According to r²SCAN, the (100) surface of WTi₃Mo₂C₆ in C2/m, No. 12 (film thickness 9.2 Å) has a γ_surf of 3.12 J/m^2. According to PBEsol, the V(Sr) (q = 0) defect in Sr₂Pd₄CuSi₃ in P4̄m2, No. 115 (30 atoms/cell) has an average DOS within approximately ±0.4 eV of the Fermi level of 0.510 states/eV per atom. According to HSE06, the (112̄0) surface of corundum-type indium sesquioxide (film thickness 5.5 Å) has a mean nearest-neighbor separation of 2.070 Å, a film thickness measured between the outermost atomic centers of 4.764 Å and a smallest interatomic separation of 2.000 Å. According to SCAN, KAlSeS in C2, No. 5 (remark: doubtful: it includes the strain energy of another functional's geometry) has a ΔEf of -1.40 eV atom⁻¹. Experimentally, YbFeGe (C2/m) has a volume of 18.36 Å³/atom (diffraction). At the PBEsol level, YbFeGe in C2/m, No. 12 shows an atomic volume of 17.1 Å³ per atom. According to PBEsol, Hg substituting for Na in Na2AgP in Cmcm (1 in 16) has a substitutional energy of 1.21 eV. At the HSE12s level, Pt₃Si in I4/mcm, No. 140 shows a calculated bandgap energy of 0.00 eV. At the r²SCAN level, the (101) surface of Y₅RhPd₄ in P4/mmm, No. 123 (film thickness 13.5 Å) shows a WF of 3.45 eV. At the HSE06 level, NaCaLaF₆ in P3, No. 143 shows an a-axis lattice constant of 6.093 Å and a unit cell dimension c of 3.770 Å. At the r²SCAN level, PtAgBi2 in P-3m1 shows an average DOS within approximately ±0.4 eV of the Fermi level of 0.359 states/eV per atom. At the rVV10 level, an atomically thin sheet of scandium orthotantalate in P2/m, No. 10 (3-layer) shows an ionisation energy of 8.09 eV. According to r²SCAN+D3(BJ), the (100) surface of CsKS in P4/nmm (7.6 Å film) has an electron affinity (EA) of 1.05 eV. According to HISS, an atomically thin sheet of Bi₂Sb₂Se₃Te₃ has an electron affinity (EA) of 4.90 eV. According to HSE06, the (010) surface of tantalum(IV) oxide in P2₁/c, No. 14 (film thickness 7.2 Å) has an ionisation energy of 4.70 eV. At the r²SCAN level, the (110) surface of beta-barium fluorozirconate (film thickness 9.5 Å) shows a γ_surf of 0.38 J/m^2. According to PBEsol, the V(Mg) (q = 0) defect in MgPbSnS₃ in P3m1, No. 156 (24-atom host supercell, chemical potentials taken from the elemental phases) has a formation enthalpy of 2.54 eV.